| formula | symmetry | system | expt. | theory | remark | result |
|---|---|---|---|---|---|---|
| Ba2CaPt7Al2 | No. 12 | - | - | r2SCAN | - | lattice constant a 9.753 Å; lattice constant b 5.634 Å; lattice constant c 9.199 Å |
| MnPd3Ga2 | P4/mmm | - | - | r2SCAN | - | lattice constant a 3.090 Å; lattice constant c 9.218 Å |
| Np4SO3 | No. 221 | substitutional Br on the S site (Br_S), 1 in 4 | - | PBEsol | - | lattice constant a 4.985 Å; mean distance from the doped site to its 6 nearest neighbours 2.546 Å; change in volume per atom 1.501 % |
| SnHgS2 | P-3m1 | - | - | r2SCAN | - | lattice constant a 3.657 Å; lattice constant c 9.222 Å; density 5.960 g/cm³; mean distance to the nearest neighbour 2.845 Å; mean distance from Hg to its 12 nearest neighbours 3.720 Å |
| Nb2MnSi2 | No. 127 | - | - | r2SCAN | not the ground state | lattice constant a 6.497 Å; lattice constant c 3.559 Å |
| BaIrGe3 | I4mm | As substituting for Ge (4-fold site), 1 in 15 | - | r2SCAN | - | lattice constant a 4.561 Å; lattice constant c 10.23 Å; mean distance from the doped site to its 4 nearest neighbours 2.663 Å; change in volume per atom -0.076 % |
| Ca3Pd2Au7 | No. 12 | substitutional Zr on the Ca site (Zr_Ca) (20-fold site), 1 in 9 | - | r2SCAN | - | lattice constant a 9.531 Å; lattice constant b 5.497 Å; lattice constant c 9.792 Å; mean distance from the doped site to its 20 nearest neighbours 3.435 Å; change in volume per atom -0.431 % |
| In3Te4 | No. 166 | substitutional Sc on the In site (Sc_In) (site 1 of 2), 16.7% Sc | - | r²SCAN+rVV10 | - | lattice constant a 4.243 Å; lattice constant c 41.66 Å; mean distance from the doped site to its 6 nearest neighbours 2.962 Å; change in volume per atom -0.253 % |
| Ni2GaS3 | No. 9 | - | - | r2SCAN | - | lattice constant a 6.338 Å; lattice constant b 10.89 Å; lattice constant c 6.267 Å; density 4.622 g/cm³; mean distance to the nearest neighbour 2.199 Å; β of the conventional cell 109.7 ° |
| RbCoCl3 | No. 194 | - | a = 6.999, c = 5.996 Å (hexagonal, CsNiCl3 type, single crystal, single-crystal X-ray diffraction) | PBEsol | - | lattice constant a 6.921 Å; lattice constant c 5.749 Å |
| Nb2GaC MAX phase | P63/mmc | Se substituting for C, 1 in 8 | - | r2SCAN | - | lattice constant a 3.190 Å; lattice constant c 13.59 Å; mean distance from the doped site to its 6 nearest neighbours 2.427 Å; change in volume per atom 3.633 % |
| Ag6InGa8 | No. 148 | - | - | r2SCAN | - | lattice constant a 7.698 Å; lattice constant c 16.05 Å |
| MnFe3Co4Ni8 | No. 25 | - | - | PBEsol | - | lattice constant a 3.489 Å; lattice constant b 3.521 Å; lattice constant c 13.87 Å |
| MgSnZn2O4 | No. 8 | substitutional Ga on the Zn site (Ga_Zn) (site 2 of 2), 1 in 8 | - | PBEsol | - | lattice constant a 13.09 Å; lattice constant b 3.261 Å; lattice constant c 5.550 Å; mean distance from the doped site to its 4 nearest neighbours 1.878 Å; change in volume per atom 9.007 % |
| Rh2Pt | No. 139 | - | - | r2SCAN | - | lattice constant a 2.715 Å; lattice constant c 11.59 Å |
| Sc3NbO | No. 166 | - | - | r2SCAN | - | lattice constant a 6.259 Å; lattice constant c 7.664 Å |
| Sr2P2O7 | No. 12 | substitutional Sn on the P site (Sn_P), 16.7% Sn | - | r2SCAN | - | lattice constant a 7.092 Å; lattice constant b 9.909 Å; lattice constant c 4.795 Å; mean distance from the doped site to its 4 nearest neighbours 1.959 Å; change in volume per atom 2.348 % |
| Sr2IrCu3Ga4 | No. 115 | - | - | r2SCAN | - | lattice constant a 4.195 Å; lattice constant c 10.64 Å |
| Ba2SrS3 | No. 164 | substitutional Y on the Ba site (Y_Ba), 1 in 18 | - | r2SCAN | - | lattice constant a 4.425 Å; lattice constant c 10.86 Å; mean distance from the doped site to its 6 nearest neighbours 2.869 Å; change in volume per atom -1.778 % |
| hexagonal perovskite Ba5Nb4O15 | - | substitutional Ga on the Nb site (Ga_Nb) (3-fold site), 1 in 4 | - | r2SCAN | - | lattice constant a 5.755 Å; lattice constant c 11.93 Å; mean distance from the doped site to its 3 nearest neighbours 1.940 Å; change in volume per atom -1.011 % |
| Zn8BS9 | No. 160 | far pair | - | r2SCAN | - | lattice constant a 11.34 Å; lattice constant c 18.22 Å; shortest distance between the two B atoms 6.033 Å |
| CsCu3O2 | No. 164 | substitutional Pt on the Cu site (Pt_Cu), 11.1% Pt | - | r2SCAN | - | lattice constant a 5.099 Å; lattice constant c 5.624 Å; mean distance from the doped site to its 2 nearest neighbours 2.028 Å; change in volume per atom 0.927 % |
| Nb4N5 | No. 87 | - | a = 6.873, c = 4.298 Å (diffraction) | r2SCAN | - | lattice constant a 6.883 Å; lattice constant c 4.277 Å; density 7.240 g/cm³; mean distance to the nearest neighbour 2.109 Å; mean distance from Nb to its 6 nearest neighbours 2.162 Å |
| Ga2AlPAs2 | No. 8 | substitutional Se on the As site (Se_As), 1 in 10 | - | r2SCAN | - | lattice constant a 6.865 Å; lattice constant b 11.91 Å; lattice constant c 3.958 Å; mean distance from the doped site to its 4 nearest neighbours 2.551 Å; change in volume per atom 0.473 % |
| 2H-Ge | - | substitutional H (H_Ge), 1 in 48 | - | r2SCAN | - | lattice constant a 3.960 Å; lattice constant c 6.633 Å; mean distance from the doped site to its 4 nearest neighbours 2.457 Å; change in volume per atom -1.164 % |
| BiGaO3 | No. 148 | - | - | r2SCAN | - | lattice constant a 5.128 Å; lattice constant c 20.40 Å; density 7.007 g/cm³; mean distance to the nearest neighbour 1.996 Å; shortest distance between two atoms 1.974 Å |
| ZrI2Cl | Amm2 | Te substituting for I (site 2 of 3), 1 in 16 | - | r²SCAN+D3(BJ) | - | lattice constant a 6.385 Å; lattice constant b 12.33 Å; lattice constant c 7.324 Å; mean distance from the doped site to its 2 nearest neighbours 2.774 Å; change in volume per atom -0.516 % |
| TiHf2NbTe8 | No. 1 | substitutional Br on the Te site (Br_Te) (site 8 of 8), 1 in 16 | - | r²SCAN+D3(BJ) | - | lattice constant a 3.831 Å; lattice constant b 6.654 Å; lattice constant c 13.96 Å; mean distance from the doped site to its 3 nearest neighbours 2.778 Å; change in volume per atom -0.402 % |
| Y8CuTe4Se3 | No. 166 | - | - | r2SCAN | - | lattice constant a 8.394 Å; lattice constant c 21.06 Å |
| MgZn2SSe2 | No. 119 | substitutional P on the Se site (P_Se), 1 in 10 | - | HSE06 | - | lattice constant a 3.985 Å; lattice constant c 17.33 Å; mean distance from the doped site to its 4 nearest neighbours 2.464 Å; change in volume per atom -0.453 % |
| wurtz-stannite MgCu2SiS4 | - | substitutional Ag on the Cu site (Ag_Cu), 12.5% Ag | - | HSE06 | - | lattice constant a 7.586 Å; lattice constant b 6.528 Å; lattice constant c 6.240 Å; mean distance from the doped site to its 4 nearest neighbours 2.513 Å; change in volume per atom 1.784 % |
| Zr2VAl3 | No. 166 | substitutional Zn on the Al site (Zn_Al), 1 in 12 | - | r2SCAN | - | lattice constant a 5.295 Å; lattice constant c 12.99 Å; mean distance from the doped site to its 6 nearest neighbours 2.635 Å; change in volume per atom -0.521 % |